- In2Ga3N5 (space group R3m): DFT (PBEsol) mass density 6.508 g cm⁻³, mean NN distance 1.991 Å, length of lattice vector a 3.313 Å, lattice parameter c 40.97 Å, mean distance between the nitrogen site and the 4 closest atoms 2.038 Å
- wurtzite CdSe (space group P63mc), -3% uniaxial strain along [0001]: DFT (PBEsol) atomic volume 27.7 Å3/atom; vs expt.: unstrained CdSe (P63mc): volume = 28.05 Å³/atom (diffraction)
- CuAu-ordered GaAlAs2 (space group P-4m2), -1% biaxial strain in the (001) plane: DFT (PBE) theoretical energy gap 0.90 eV
- ScAlN2 (space group R3m), at 1.5 GPa: DFT (PBEsol) length of lattice vector a 3.240 Å, lattice parameter c 16.16 Å, mass density 3.389 g cm⁻³, mean NN distance 1.942 Å, mean distance between the scandium site and the 4 closest atoms 2.052 Å
- VH2 (space group Fm-3m), on the lattice of TiH2: DFT (PBE) softest optical mode frequency at q = 0 (negative if unstable) 908.6 cm-1
- akimotoite (MgSiO3): LAK (remark: doubtful: it includes the strain energy of another functional's geometry) formation energy -2.96 eV atom⁻¹; vs expt.: formation enthalpy = -1486.6 kJ/mol (ilmenite, 298 K)
- Cu4In3Sn (space group Pmm2), -2.4% uniaxial strain along [001]: DFT (r2SCAN) DOS within ~0.2 eV of EF 0.318 states/eV per atom, stress along the uniaxial loading direction (positive for tension) -2.273 GPa
- BaPbTiSnO6 (space group P4/nmm): RPBE (remark: doubtful: it includes the strain energy of another functional's geometry) total-energy difference E − E(ordered F-43m) 0.376 meV per atom
- Al6As5Sb (space group Cm): DFT (PBEsol) theoretical energy gap 0.97 eV
- Ru2Co2PtAl5 (space group P4mm): MACE-MPA-0 (machine-learned potential) (remark: without LO-TO splitting) ω_max(Γ) 357 cm-1
- cubic Sc2O3 (space group Ia-3), +2.25% shear strain between [001] and [110]: DFT (r2SCAN) me* 1.16 m₀
- tetragonal BiOBr: PBE+D3(BJ) theoretical direct gap Eg,dir 2.369 eV; vs expt.: smallest direct gap = 3.0 eV (293 K, optical absorption)
- Cd2AsBr (space group P-6m2), on the lattice of Cd2AsI: revTPSS DOS within ~0.2 eV of EF 0.240 states/eV per atom, average band velocity magnitude at EF 3.880 10⁵ m/s
- wurtzite GaP (space group P63mc), +1.5% biaxial strain in the (0001) plane, other dimensions held: DFT (PBEsol) theoretical energy gap 1.08 eV; vs expt.: GaP (wurtzite, P63mc): band gap = 2.13 eV (nanostructure, 4 K)
- NbMoSe2S2 (space group P3m1): GFN1-xTB (tight binding) density of states at the Fermi level 0.967 states/eV per atom
- antiperovskite Fe3RhN, +1% biaxial strain in the (001) plane: MACE-MPA-0 (machine-learned potential) strain energy 1.727 meV per atom, mean in-plane normal stress in the tension-positive convention 2.379 GPa
- Ga-I, -2.4% biaxial strain in the (001) plane: MS2 DOS within ~0.2 eV of EF 0.198 states/eV per atom
- β-CoAl, +2.25% uniaxial strain along [001]: DFT (PBEsol) atomic volume 11.3 Å3/atom
- HfTi4C2N3 (space group R3m), +0.5% biaxial strain in the (0001) plane: DFT (r2SCAN) atomic volume 10.3 Å3/atom
- Ca4BiI5 (space group I4/mmm): PBE+D3(BJ) directionally averaged hole effective mass (harmonic mean) 0.519 m₀
- AuBiTe2 (space group P3m1): DFT (LDA) (remark: doubtful: it includes the strain energy of another functional's geometry) formation energy 0.08 eV atom⁻¹
- InGa4N3Sb2 (space group Cm): SevenNet-0 (machine-learned potential) formation energy 0.01 eV atom⁻¹
- TaNbSi2 (space group R-3m): DFT (r2SCAN) atomic volume 16.9 Å3/atom
- TiMoN2 (space group P-6m2), P-6m2 order with 12% unlike pairs: DFT (PBE) DOS within ~0.4 eV of EF 0.441 states/eV per atom
- BaPbHf2S6 (space group P4/mmm): revTPSS theoretical energy gap 0.70 eV
- LiPbBi (space group F-43m): MACE-MPA-0 (machine-learned potential) incompressibility 28 GPa
- LiCu3O2 (space group R-3m), at 2.5 GPa: GW (G₀W₀@PBE) theoretical direct gap Eg,dir 1.870 eV
- SnSi2 (space group P3m1): GFN1-xTB (tight binding) isotropic shear modulus μ (Hill approximation) 30.25 GPa, E_VRH 78.86 GPa, second-order elastic constant C11 107.9 GPa, second-order elastic constant C12 42.59 GPa, second-order elastic constant C13 42.29 GPa, second-order elastic constant C33 135.1 GPa
- Ga3P2As (space group P-4m2), +1.5% uniaxial strain along [100]: DFT (PBEsol) lattice parameter c 16.41 Å, mass density 4.544 g cm⁻³, mean NN distance 2.383 Å, shortest Ga nearest-neighbour distance 2.366 Å, distance from gallium to the furthest atom in its first coordination sphere 2.438 Å, mean transverse strain ε_trans -0.344 %
- ZrTi3Si8 (space group Amm2), -0.8% uniaxial strain along [010]: DFT (r2SCAN) length of lattice vector a 7.190 Å, cell parameter along the b axis 3.545 Å, lattice parameter c 13.94 Å, mass density 4.293 g cm⁻³, mean NN distance 2.498 Å, shortest Ti nearest-neighbour distance 2.579 Å
- Mn3PtCu2Sb3 (space group P3m1): PET-OMat-S (machine-learned potential) isotropic shear modulus μ (Hill approximation) 30.56 GPa, E_VRH 81.34 GPa, second-order elastic constant C11 127.0 GPa, second-order elastic constant C12 61.64 GPa, second-order elastic constant C13 52.75 GPa, second-order elastic constant C33 133.4 GPa
- Y4MgZnSe8 (space group F-43m): GLLB-SC directionally averaged hole effective mass (harmonic mean) 0.512 m₀